Computed values

Calculations on AlMoTi2 (No. 123) with MACE-MPA-0 (machine-learned potential) yield an atomic volume of 16 Å3/atom.
Calculations on Cd3BeSeTe3 (No. 8) with DFT (PBEsol) yield an atomic volume of 29 Å3/atom.
Calculations on Fe2Pt7 (P-31m) (+0.5% uniaxial strain along [0001]) with MACE-MPA-0 (machine-learned potential) yield an atomic volume of 15 Å3/atom.
With HSE06 hybrid DFT, we obtain for Ni2Lu2O7 (No. 227) an atomic volume of 10 Å3/atom.
With PET-MAD-S 1.6 (machine-learned potential), we obtain for Sc2In2P3F3 (C2) (+3% uniaxial strain along [010]) an atomic volume of 20 Å3/atom.
With PBEsol+U, we obtain for UCs2I6 (No. 164) an atomic volume of 45 Å3/atom.
With PET-OMAD-S (machine-learned potential), we obtain for Ga2CuPSe2 (No. 119) an atomic volume of 21 Å3/atom.
With HSE06 hybrid DFT, we obtain for A15 RhCr3 ((001)-plane biaxial strain: +1%) an atomic volume of 12 Å3/atom.
Calculations on In4NPSb2 (No. 160) ((0001)-plane biaxial strain: -3%) with r2SCAN meta-GGA yield an atomic volume of 26 Å3/atom.
With r2SCAN meta-GGA, we obtain for FeSi-type chromium monogermanide (+0.75% uniaxial strain parallel to [111]) (remark: doubtful) an atomic volume of 14 Å3/atom.
With DFT (PBEsol), we obtain for selenium(VI) oxide (No. 182) an atomic volume of 9 Å3/atom. Experiment gives SeO3 (P-421c) a volume of 15.32 Å³/atom (diffraction).
With DFT (PBEsol), we obtain for PdNiCo10Mn8 (No. 139) an atomic volume of 11 Å3/atom.